GaIn3N4 (P-43m)
functional: SevenNet-l3i5 (machine-learned potential)
remark: without LO-TO splitting
highest phonon wavenumber at q = 0 (without LO–TO splitting): 583 cm-1

Pb2ZrTiO6 (lead zirconate titanate 50/50) (P4mm), biaxially strained by -2.4% in the (001) plane
functional: PET-OMat-S (machine-learned potential)
remark: without LO-TO splitting
highest phonon wavenumber at q = 0 (without LO–TO splitting): 823 cm-1

CdI2 (R-3m)
functional: PBE+D3(BJ)
remark: without LO-TO splitting
highest phonon wavenumber at q = 0 (without LO–TO splitting): 133 cm-1

BaZrO3 (I4/mcm), -0.5% uniaxial strain along [001]
functional: SevenNet-0 (machine-learned potential)
remark: without LO-TO splitting
highest phonon wavenumber at q = 0 (without LO–TO splitting): 782 cm-1
experimental value: unstrained BaZrO3 (cubic perovskite, Pm-3m): highest zone-centre phonon 520 cm⁻¹ (ceramic, IR spectroscopy)

In2SbAs (P-4m2)
functional: WC
remark: without LO-TO splitting
highest phonon wavenumber at q = 0 (without LO–TO splitting): 203 cm-1

MgZnO2 (P3m1)
functional: r2SCAN meta-GGA
remark: without LO-TO splitting
highest phonon wavenumber at q = 0 (without LO–TO splitting): 541 cm-1

Ga4TeSeS2 (P3m1)
functional: rVV10
remark: without LO-TO splitting
highest phonon wavenumber at q = 0 (without LO–TO splitting): 301 cm-1

In3GaP4 (P-4m2), biaxially strained by +1.6% in the (001) plane, cell otherwise fixed
functional: GGA-PBE
remark: without LO-TO splitting
highest phonon wavenumber at q = 0 (without LO–TO splitting): 320 cm-1

CrFe3O6 (R3)
functional: CHGNet 0.3.0 (machine-learned potential)
remark: without LO-TO splitting
highest phonon wavenumber at q = 0 (without LO–TO splitting): 560 cm-1

2H-tungsten(IV) selenide, 3 GPa
functional: PBE+D3(BJ)
remark: without LO-TO splitting
highest phonon wavenumber at q = 0 (without LO–TO splitting): 312 cm-1
experimental value: WSe2 (P63/mmc) at ambient pressure: highest zone-centre phonon 310 cm⁻¹ (resonant Raman scattering)

LuGdO3 (P3m1)
functional: MACE-MPA-0 (machine-learned potential)
remark: without LO-TO splitting
highest phonon wavenumber at q = 0 (without LO–TO splitting): 491 cm-1

CaAl2TiO6 (I-42m)
functional: SevenNet-l3i5 (machine-learned potential)
remark: without LO-TO splitting
highest phonon wavenumber at q = 0 (without LO–TO splitting): 850 cm-1

alpha-ditantalum carbide (P-3m1), biaxially strained by -1% in the (0001) plane
functional: SevenNet-0 (machine-learned potential)
remark: without LO-TO splitting
highest phonon wavenumber at q = 0 (without LO–TO splitting): 560 cm-1

rocksalt titanium(IV) carbide
functional: GGA-PBE
remark: without LO-TO splitting
highest phonon wavenumber at q = 0 (without LO–TO splitting): 513 cm-1

Ta2Nb3N5 (P-6m2)
functional: PET-OMat-S (machine-learned potential)
remark: without LO-TO splitting
highest phonon wavenumber at q = 0 (without LO–TO splitting): 642 cm-1

LuPb2VO6 (P4/mmm)
functional: CHGNet 0.3.0 (machine-learned potential)
remark: without LO-TO splitting
highest phonon wavenumber at q = 0 (without LO–TO splitting): 849 cm-1

CsHgAs3O6 (R3)
functional: GGA-PBEsol
remark: without LO-TO splitting
highest phonon wavenumber at q = 0 (without LO–TO splitting): 802 cm-1

HfPtS2Se2 (Pm), strained +2.25% in shear between [010] and [100]
functional: PET-OMAD-S+D3(BJ) (machine-learned potential)
remark: without LO-TO splitting
highest phonon wavenumber at q = 0 (without LO–TO splitting): 337 cm-1

ZrS2 (zirconium disulphide), sheet, -1.5% uniaxial strain along the shortest lattice vector
functional: WC
remark: without LO-TO splitting
highest phonon wavenumber at q = 0 (without LO–TO splitting): 346 cm-1

CdHgSe2 (P3m1), uniaxial strain ε = -1.2% along [1-100]
functional: optB88-vdW
remark: without LO-TO splitting
highest phonon wavenumber at q = 0 (without LO–TO splitting): 173 cm-1

SrPd5 (P6/mmm)
functional: PET-OMAD-S (machine-learned potential)
remark: without LO-TO splitting
highest phonon wavenumber at q = 0 (without LO–TO splitting): 254 cm-1

gray selenium (Se), 4 GPa
functional: PET-MAD-S 1.6+D3(BJ) (machine-learned potential)
remark: without LO-TO splitting
highest phonon wavenumber at q = 0 (without LO–TO splitting): 214 cm-1
experimental value: Se (trigonal, P3121) at ambient pressure: highest zone-centre phonon 237 cm⁻¹ (A1 mode, Raman scattering)

Zn3SeTe2 (P-3m1)
functional: PET-OMAD-S (machine-learned potential)
remark: without LO-TO splitting
highest phonon wavenumber at q = 0 (without LO–TO splitting): 153 cm-1

BaAlSi (P-6m2), -1% biaxial strain in the (0001) plane
functional: GGA-PBEsol
remark: without LO-TO splitting
highest phonon wavenumber at q = 0 (without LO–TO splitting): 435 cm-1

SnSiO4 (Cmmm)
functional: GGA-PBE
remark: without LO-TO splitting
highest phonon wavenumber at q = 0 (without LO–TO splitting): 802 cm-1

SnHfO4 (Cmmm)
functional: rev-vdW-DF2
remark: without LO-TO splitting
highest phonon wavenumber at q = 0 (without LO–TO splitting): 730 cm-1

Ga2TeSe (R3m), -1.5% biaxial strain in the (0001) plane
functional: PBE+D3(BJ)
remark: without LO-TO splitting
highest phonon wavenumber at q = 0 (without LO–TO splitting): 294 cm-1

SrPtSb (P-6m2)
functional: GGA-PBEsol
remark: without LO-TO splitting
highest phonon wavenumber at q = 0 (without LO–TO splitting): 192 cm-1

hexagonal-diamond Ge (P63/mmc), +2.4% uniaxial strain along [11-20]
functional: PET-OMat-S (machine-learned potential)
remark: without LO-TO splitting
highest phonon wavenumber at q = 0 (without LO–TO splitting): 274 cm-1
experimental value: unstrained Ge (4-layer polytype, P63/mmc): highest zone-centre phonon 299 cm⁻¹ (powder, Raman)

BAlPSb (P3m1)
functional: MACE-MPA-0 (machine-learned potential)
remark: without LO-TO splitting
highest phonon wavenumber at q = 0 (without LO–TO splitting): 452 cm-1

Ge3Si5 (Amm2)
functional: GGA-PBEsol
remark: without LO-TO splitting
highest phonon wavenumber at q = 0 (without LO–TO splitting): 478 cm-1

alpha-plumbic oxide (Pbcn), biaxially strained by +2% in the (100) plane, cell otherwise fixed
functional: DFT-LDA
remark: doubtful: it relaxed to a cell whose proportions differ from the given one's by over 8%; without LO-TO splitting
highest phonon wavenumber at q = 0 (without LO–TO splitting): 575 cm-1
experimental value: unstrained PbO2 (P42/mnm): highest zone-centre phonon 653 cm⁻¹ (Raman)